{"compound": "RbSb", "space_group": "P212121", "method": "HSE", "calculated minimum direct band gap [eV]": 1.13, "experiment": "band gap = 0.88 eV"}
{"compound": "FeRuSi2", "space_group": "Fm-3m", "method": "r²SCAN", "magnetic moment per atom [μ_B/atom]": 0.00}
{"compound": "Li3Pt", "space_group": "Pm-3m", "method": "r²SCAN", "average volume per atom [A^3/atom]": 13.8}
{"compound": "Ba4Zr3TiO12", "space_group": "Im-3m", "method": "HSE", "magnetic moment per atom [μ_B/atom]": 0.00}
{"compound": "HgPo", "space_group": "P3121", "method": "r2SCAN+rVV10", "bulk modulus K [GPa]": 27}
{"compound": "Cs2HgCdF6", "space_group": "Fm-3m", "method": "r²SCAN", "r2SCAN electronic dielectric constant": 2.68}
{"compound": "M-YTaO4", "space_group": "C2/c", "method": "r²SCAN", "average volume per atom [A^3/atom]": 12.3, "experiment": "YTaO4 (P2/c): volume = 12.22 Å³/atom (diffraction)"}
{"compound": "Mn5O8", "space_group": "C2/m", "system": "double counting: following, kelvin: 600", "method": "PBEsol+DMFT at 600 K", "proportion of states on the magnetic ions at the poorer edge of the DMFT band gap, defined as 0 if the gap is absent or set by a broad band [%]": 59}
{"compound": "K2SiP2", "space_group": "Ibam", "method": "HSE", "calculated E_gap [eV]": 1.98}
{"compound": "Pb2MnHfO6", "space_group": "R3", "method": "r²SCAN", "ρ_calc [g cm⁻³]": 9.88, "E_coh per atom [eV per atom]": 5.44}
{"compound": "Na2(OH)I", "space_group": "C2/m", "method": "GGA-PBE", "ρ_calc [g cm⁻³]": 2.43, "E_coh per atom [eV per atom]": 3.06}
{"compound": "K2MnAuF8", "space_group": "C2/m", "method": "HSE06+D3", "formation energy [eV per atom]": -2.35}
{"compound": "Ag2PtI6", "space_group": "P-31m", "method": "r2SCAN+D4", "isolated-layer ionization energy IE (work function if metallic) [eV]": 5.82, "net sheet magnetisation of a free-standing layer [μB per nm²]": 0, "calculated offset of the lowest direct gap above the band gap Eg in a free-standing single layer [eV]": 0.01, "calculated bandgap difference ΔEg (isolated layer minus bulk crystal) [eV]": 0.26, "vacuum level difference across the freestanding monolayer [eV]": 0.00}
{"compound": "TaIr3", "space_group": "Pm-3n", "method": "GGA-PBE", "ρ_calc [g cm⁻³]": 19.88, "energy relative to competing phases [meV per atom]": 604, "E_coh per atom [eV per atom]": 7.62, "total density of states (TDOS) at EF [per eV per atom]": 1.61, "experiment": "TaIr3 (Pm-3m): density = 20.6 g/cm³ (approximate)"}
{"compound": "BeReO3", "space_group": "R-3c", "method": "r²SCAN", "highest magnetic moment on any atom [Bohr magnetons]": 1.36, "Js [T]": 0.00, "energy change from FM to the most stable non-FM ordering [meV per magnetic atom]": -230.5}
{"compound": "Cs2Zn3N2S", "space_group": "C2", "method": "r²SCAN", "ρ_calc [g cm⁻³]": 4.64, "energy relative to competing phases [meV per atom]": 112, "E_coh per atom [eV per atom]": 2.66}
{"compound": "KAuO2", "space_group": "Immm", "system": "compare: structure", "method": "GGA-PBEsol", "V_PBEsol [A^3/atom]": 19.24, "PBEsol formation energy [eV per atom]": -0.841, "experiment": "KAuO2 (Pmmm): volume = 15.75 Å³/atom (diffraction)"}
{"compound": "NH3Cl2", "space_group": "R3m", "method": "r2SCAN+D4", "formation energy [eV per atom]": -0.42}
{"compound": "Li3BaCuSe3", "space_group": "Pmma", "method": "HSE", "calculated minimum direct band gap [eV]": 1.90}
{"compound": "Ni2Al", "space_group": "I4/mmm", "method": "a learned potential, on a structure that the potential relaxed and DFT didn't", "MLIP-relaxed volume (no DFT relaxation) [A^3/atom]": 11.37, "energy of formation ΔEf from a machine-learned interatomic potential at the geometry optimized with that potential rather than DFT [eV per atom]": -0.452, "MLIP energy above competing phases (MLIP-relaxed structure, no DFT relaxation) [meV per atom]": 78}
{"compound": "LiTbS2", "space_group": "R-3m", "method": "HSE", "remark": "4f levels left out", "calculated E_gap [eV]": 2.73}
{"compound": "Rb2Ba2O3", "space_group": "C2/m", "method": "r2SCAN+rVV10", "formation energy [eV per atom]": -2.06}
{"compound": "Na7LiGe2O8", "space_group": "P-1", "method": "r²SCAN", "average volume per atom [A^3/atom]": 12.9}
{"compound": "Lu2Sn2O7", "space_group": "Fd-3m", "method": "an optimally tuned hybrid with spin-orbit coupling", "calculated E_gap [eV]": 5.17}
{"compound": "NaZnScF6", "space_group": "P42nm", "method": "r²SCAN", "ρ_calc [g cm⁻³]": 3.57}
{"compound": "LTO La2CuO4", "method": "r2SCAN+rVV10", "magnetic moment per atom [μ_B/atom]": 0.00}
{"compound": "FeNi3Al2", "space_group": "P-3m1", "method": "r²SCAN", "magnetic moment per atom [μ_B/atom]": 0.00}
{"compound": "Cs2Zn2BeSe4", "space_group": "Ibam", "method": "r2SCAN+rVV10", "calculated E_gap [eV]": 3.15}
{"compound": "LuOBr", "space_group": "R-3m", "method": "HSE06+D3", "magnetic moment per atom [μ_B/atom]": 0.00}
{"compound": "Li9Fe5O14", "space_group": "P1", "system": "double counting: following, kelvin: 600", "method": "PBEsol+DMFT at 600 K, paramagnetic", "Eg (DMFT, paramagnetic) [eV]": 0.5, "maximum persistent local magnetic moment along one axis in the paramagnetic state (DMFT) [Bohr magnetons]": 4.6, "largest DMFT instantaneous on-site magnetic moment (z component) [Bohr magnetons]": 4.61}
{"compound": "2H-BaMnO3", "space_group": "P63/mmc", "method": "a test of r2SCAN+rVV10's magnetic order (no splitting calculated)", "average altermagnetic spin splitting (HSE06) [eV]": 0.000}
{"compound": "Rb3Pd2H3", "space_group": "I4/mmm", "method": "r²SCAN", "average volume per atom [A^3/atom]": 22.9}